According to r2SCAN+U shifted to the HSE06 gap, K2NiCl2F2 in C2/m, #12 has a 589 nm refractive index along an indicatrix axis inclined at 13° to a of 1.57, a refractive index at 17° from [001] at a wavelength of 589 nm of 1.63 and a n_b(589 nm) of 1.66.
At the r2SCAN+rVV10 level, zirconium vanadium sulfide (ZrVS4) in C2/m, #12 shows an absolute value of eQV_zz/h at the vanadium nucleus of 3.87 MHz and a max. NQR freq. (V) of 0.823 MHz.
At the r2SCAN level, TiCoPdSn in F-43m shows a NN Co–Sn separation of 2.72 Å and a NN Ti–Pd separation of 2.72 Å.
According to r2SCAN, Ca3Y3Pd4 in Amm2 has a calculated electronic band gap of 0.00 eV.
At the r2SCAN level, V12GaAl3 intermetallic in Pmmm, #47 shows a 3p orbital population per Al atom (occupied states) of 2.6 and a centre of gravity of the occupied Al 3p states with respect to the Fermi energy of -2.63 eV.
At the r2SCAN level, La2Pt3AgSn4 in P-4m2 shows a density of states at the Fermi level of 0.41 per eV per atom.
At the r2SCAN+rVV10 level, rubidium lead tin bromide (RbPbSnBr5) in C2/c, #15 shows an occupied Sn 5s band centre relative to the VBM of -4.78 eV, a 5p orbital population per Sn atom (occupied states) of 1.5, a 4p orbital population per Br atom (occupied states) of 5.5 and an occupied Br 4p band centre relative to the VBM of -1.94 eV.
According to r2SCAN, La6InSn in P4/mmm has a net spin moment of 0.18 Bohr magnetons per atom.
According to r2SCAN, strontium gallium oxide (Sr6Ga3O) in Cmc21, #36 has a ΔE_f of -0.79 eV per atom.
According to r2SCAN, yttrium zinc germanide (Y3Zn3Ge2) in Cmcm, #63 has a density of states at the Fermi level of 0.43 per eV per atom.
At the r2SCAN level, LaFeBC in P4/nmm, #129 shows a modulus of elasticity in shear of 61.7 GPa, a Young's modulus of elasticity of 157 GPa, a Poisson ratio (ν) of 0.28, a ρ_calc of 6.19 g/cc, a hydrostatic bulk modulus of 116 GPa and a universal anisotropy factor A_U of 0.51.
At the GW (G0W0 from r2SCAN) level, Co2GeO4 in R-3m shows a calculated electronic band gap of 2.18 eV. Experimentally, Co2GeO4 (Fd-3m) has a band gap of 3.16 eV (diffuse reflectance).